Task: estimate the DFT (PBE) result for ordered Ge2.5Si0.5N4 [Pm, No. 6].
Answer: theoretical E_g^dir 2.559 eV

Task: estimate the DFT (PBE) result for an isolated sheet of InBiSTe2 (remark: doubtful).
Answer: ionization energy 5.39 eV

Task: estimate the r2SCAN meta-GGA result for FeB-type titanium monosilicide [Pnma, No. 62] (+2% uniaxial strain along [001], other dimensions held).
Answer: ⟨d_NN⟩ 2.492 Å, shortest Si nearest-neighbour distance 2.402 Å and longest Si bond length in the first coordination shell 2.779 Å

Task: estimate the DFT (PBE) result for Ge2SiC [P-4m2, No. 115] (-2% biaxial strain in the (001) plane).
Answer: electronic DOS in a window of about ±0.2 eV centered on the Fermi energy 0.079 states/eV per atom, strain energy per atom 8.754 meV per atom and mean biaxial stress (tension positive) -4.180 GPa

Task: estimate the SCAN result for Ta2MoSi6 [I4/mmm, No. 139].
Answer: electronic DOS in a window of about ±0.2 eV centered on the Fermi energy 0.217 states/eV per atom

Task: estimate the DFT (PBEsol) result for Pt3Fe [Cmmm, No. 65].
Answer: electronic DOS in a window of about ±0.2 eV centered on the Fermi energy 0.998 states/eV per atom, avg. Fermi velocity v_F 3.768 10⁵ m/s, spin polarization P close to the Fermi level -34.12 % and maximum site-projected spin moment 3.090 Bohr magnetons
Experimentally, Pt3Fe (Pm-3m) has an ordered moment of 3.3 μB (for Fe, neutron diffraction).

Task: estimate the MACE-MPA-0 (machine-learned potential) result for Ba2PbP2 [P-4m2] (remark: without LO-TO splitting).
Answer: highest Γ-point phonon frequency 199 cm-1

Task: estimate the DFT (PBE) result for CuPt-ordered GaP0.5As0.5 (on the lattice of Al2PAs).
Answer: Voigt–Reuss–Hill shear modulus 45.90 GPa, VRH Young's modulus 112.9 GPa, elastic tensor component C11 138.2 GPa, elastic tensor component C12 39.34 GPa and elastic tensor component C13 31.09 GPa

Task: estimate the MS2 result for Sb2AlAs3 [I-4m2, No. 119].
Answer: E_f 0.10 eV atom⁻¹

Q: What does DFT (PBEsol) give for Ba2TiSnO6 [Amm2, No. 38] (+1.6% uniaxial strain along [100])?
A: The CBM effective mass is 0.37 m0.

Q: What does PET-OMAD-S (machine-learned potential) give for ordered Ta0.5Nb0.5P [P3m1, No. 156]?
A: The elastic tensor component C44 is 131.9 GPa, the Voigt-Reuss-Hill Poisson ratio ν_VRH is 0.288, the polycrystalline longitudinal sound velocity is 5.829 km s⁻¹, the transverse elastic wave velocity in the polycrystal is 3.180 km s⁻¹ and the Debye temperature from elastic constants is 418.7 K.

Task: estimate the DFT (PBEsol) result for HfTlAlAs2 [P-4m2, No. 115].
Answer: lattice constant a 4.056 Å, cell length c 7.915 Å, ρ 7.137 g/cm³ and ⟨d_NN⟩ 2.724 Å

Task: estimate the DFT (PBE) result for CoNi2Cu2 [R3m].
Answer: lattice constant a 2.508 Å, cell length c 31.07 Å, ρ 8.931 g/cm³, ⟨d_NN⟩ 2.486 Å, shortest Ni nearest-neighbour distance 2.457 Å and longest Ni bond length in the first coordination shell 2.534 Å

Task: estimate the DFT-LDA result for Pd2AuAg [Fm-3m, No. 225].
Answer: min. optical phonon freq. at Γ (imag. as negative) 130.9 cm-1

Task: estimate the PET-OMat-S (machine-learned potential) result for an isolated sheet of RhO2 (rhodium dioxide) (+2% biaxial strain in its plane) (remark: without LO-TO splitting).
Answer: highest Γ-point phonon frequency 496 cm-1

Q: What does DFT (PBE) give for Zr3WRu2Si3 [Amm2, No. 38]?
A: The mean atomic volume is 16.3 Å3/atom.

Task: estimate the GW (G₀W₀@PBE) result for zinc blende silicon carbide.
Answer: theoretical E_gap 2.22 eV
In the lab, it shows a band gap of 2.39 eV (3C, 298 K).

Q: What does RPBE give for rock salt sodium bromide (at 3 GPa)?
A: The mean atomic volume is 25.9 Å3/atom.
In the lab, NaBr (Fm-3m) at ambient pressure shows a volume of 26.64 Å³/atom (diffraction).

Q: What does DFT (PBEsol) give for Sc2ZnPb [P4/mmm] (+3% uniaxial strain along [100])?
A: The min. optical phonon freq. at Γ (imag. as negative) is 87.62 cm-1.

Q: What does SevenNet-0 (machine-learned potential) give for cubic SrVO3 [Pm-3m, No. 221] (+2.4% biaxial strain in the (110) plane)?
A: The mean atomic volume is 12.2 Å3/atom.
Experiment gives unstrained SrVO3 (Pm-3m) a volume of 11.32 Å³/atom (diffraction).

Task: estimate the DFT (PBEsol) result for tetragonal PbTiO3 [P4mm] (+1.6% biaxial strain in the (110) plane) (remark: doubtful).
Answer: CBM effective mass 0.84 m0

Q: What does SevenNet-0 (machine-learned potential) give for NdNiPdAl3 [P63/mmc, No. 194]?
A: The mean atomic volume is 17.5 Å3/atom.

Task: estimate the MACE-MPA-0 (machine-learned potential) result for SrFe2HfO6 [R3, No. 146] (+3% biaxial strain in the (0001) plane, other dimensions held).
Answer: strain energy per atom 24.76 meV per atom and mean biaxial stress (tension positive) 10.21 GPa

Q: What does PBE0@PBE give for HfSnO4 [P-4m2, No. 115]?
A: The theoretical E_g^dir is 4.371 eV.

Task: estimate the SevenNet-l3i5 (machine-learned potential) result for Al2CTe [R3m, No. 160] (-2% uniaxial strain along [1-100]).
Answer: mean atomic volume 18.4 Å3/atom

Task: estimate the r2SCAN meta-GGA result for InAlO3 [I4/mcm, No. 140].
Answer: mean atomic volume 9.9 Å3/atom

Q: What does r2SCAN meta-GGA give for Pa3Sb4 [I-43d, No. 220]?
A: The lattice constant a is 9.145 Å, the ρ is 10.25 g/cm³, the ⟨d_NN⟩ is 3.123 Å, the shortest Sb nearest-neighbour distance is 3.123 Å and the longest Sb bond length in the first coordination shell is 3.445 Å.

Q: What does MACE-MPA-0 (machine-learned potential) give for ordered Hf0.75Zr0.25O2 [P1, No. 1] (+1.5% biaxial strain in the (001) plane, other dimensions held)?
A: The strain energy per atom is 8.119 meV per atom and the mean biaxial stress (tension positive) is 7.444 GPa.

Q: What does DFT (PBE) give for Ba2CdB6O12 [R-3, No. 148] (remark: doubtful: it includes the strain energy of another functional's geometry)?
A: The E_f is -2.56 eV atom⁻¹.

Q: What does r2SCAN meta-GGA give for SrAuAs [P63/mmc, No. 194] (+1.5% biaxial strain in the (10-10) plane) (remark: without LO-TO splitting)?
A: The highest Γ-point phonon frequency is 154 cm-1.

Q: What does DFT-LDA give for GeSb4Se4 [P-3m1] (remark: without LO-TO splitting)?
A: The highest Γ-point phonon frequency is 201 cm-1.

Task: estimate the r2SCAN meta-GGA result for Al6PAs2Sb3 [P3m1, No. 156] (+2.25% biaxial strain in the (0001) plane).
Answer: theoretical E_gap 0.73 eV